DFT results

rev-vdW-DF2 predicts that HfMoVTe6 (P3m1) has a density of states within about 0.2 eV of the Fermi level of 0.583 states/eV per atom, a spin polarisation near the Fermi level of 36.42 % and a largest spin moment on one atom of 1.311 μB.
r2SCAN meta-GGA predicts that Y4RuNi3 (I4/mmm) (under biaxial strain of -0.75% in the (001) plane) has a lattice constant a of 4.735 Å, a lattice constant c of 27.23 Å, a density of 6.883 g/cm³, a mean distance to the nearest neighbour of 2.907 Å, a shortest distance from Ni to its first shell of neighbours of 2.898 Å and a longest distance from Ni to its first shell of neighbours of 2.927 Å.
r²SCAN+D3(BJ) gives ordered Ga0.875Al0.125Te0.125Se0.875 (P3m1) a volume of 25.2 Å³/atom.
HSE06 hybrid DFT gives MgAg2MnO4 (P2/m) (-0.75% biaxial strain in the (001) plane) a volume of 11.7 Å³/atom.
PET-OMat-S (machine-learned potential) gives LuVF6 (Fm-3m) a volume of 17.2 Å³/atom.
MS-B86bl gives ordered In0.8Ga0.2N (I4/m) (uniaxial ε_[100] = +1.6%, ε_⊥ = 0) (remark: doubtful: the gap is so narrow that the bands may be crossed or inverted) a computed smallest direct gap of 0.961 eV. As measured, In0.8Ga0.2N (alloy, P63mc) has a band gap of 0.98 eV (film, 10 K, photoluminescence).
HSE06 hybrid DFT predicts that CsRbCu4As2 (Pmm2) (remark: doubtful: it includes the strain energy of another functional's geometry) has a formation energy of -0.24 eV/atom.
DFT (PBEsol) gives Nb2S5 (Pnma) a formation energy of -0.74 eV/atom.
r2SCAN meta-GGA gives PdAu (R-3m) (-1.5% biaxial strain in the (11-20) plane) a strain normal to the (11-20) plane of 1.946 %.
HSE06 hybrid DFT predicts that WFeIr2 (P4/mmm) (constrained to the NbFeIr2 lattice) has a density of states within about 0.2 eV of the Fermi level of 0.404 states/eV per atom, a spin polarisation near the Fermi level of -30.93 % and a largest spin moment on one atom of 3.307 μB.
optPBE-vdW predicts that HfTe (P4/nmm) (+3.6% biaxial strain in the (001) plane) has a density of states within about 0.2 eV of the Fermi level of 0.655 states/eV per atom, a mean Fermi velocity of 2.906 10⁵ m/s, an energy relative to the unstrained cell of 37.65 meV/atom and a mean in-plane stress, positive in tension of 6.219 GPa.
r2SCAN meta-GGA gives InGaPSb (R3m) (-1.5% uniaxial strain along [11-20]) a lattice constant a of 4.240 Å, a lattice constant c of 42.33 Å, a density of 5.151 g/cm³, a mean distance to the nearest neighbour of 2.551 Å, a shortest distance from Sb to its first shell of neighbours of 2.652 Å and a longest distance from Sb to its first shell of neighbours of 2.784 Å.
r²SCAN+D3(BJ) predicts that C6H12N2O4 (P-1) has a computed band gap of 3.35 eV.
DFT-LDA predicts that ordered Mg0.5Hg0.5Te (Aem2) has a formation energy of -0.47 eV/atom.
MEAM (force field) predicts that FeCoMn (Pnma) (uniaxial [010] strain of -1%) has a volume of 11.6 Å³/atom.
MACE-MPA-0 (machine-learned potential) predicts that NiTi2S4 (C2/m) (at 2 GPa) has a volume of 15.8 Å³/atom.
rMS-RPBEl predicts that Hf2Ge (I4/mcm) (uniaxial [001] strain of +1.5%) (remark: doubtful) has a density of states within about 0.2 eV of the Fermi level of 0.402 states/eV per atom.
r2SCAN meta-GGA gives Nb2PbC (P63/mmc) (on the lattice of Nb2GaC) a mean distance to the nearest neighbour of 2.324 Å and a mean distance from the Pb site to its 12 nearest neighbours of 3.017 Å.
PET-OMAD-S (machine-learned potential) gives MgZn8 (I4/mmm) a volume of 14.7 Å³/atom.
rVV10 predicts that C2N2O (Cmce) has a computed smallest direct gap of 4.451 eV.
DFT (PBEsol) gives CoAg2Sn4 (C2/m) a computed band gap of 0.00 eV.
HSE06 hybrid DFT gives Ba2SH2 (I4/mmm) an onset of strong absorption (10 per μm) of 4.028 eV, a reflectance at 589 nm of 13.29 %, a refractive index at 589 nm of 2.148, an extinction coefficient at 589 nm of 0.000, a refractive index at 193 nm of 2.531 and an extinction coefficient at 193 nm of 1.661.
PBEsol+SOC predicts that FeMn (Pmma) (remark: doubtful) has a density of states within about 0.2 eV of the Fermi level of 1.188 states/eV per atom.
r2SCAN meta-GGA gives cubic CaRuO3 (Pm-3m) a volume of 11.8 Å³/atom. Experiment gives CaRuO3 (Pnma) a volume of 11.29 Å³/atom (diffraction).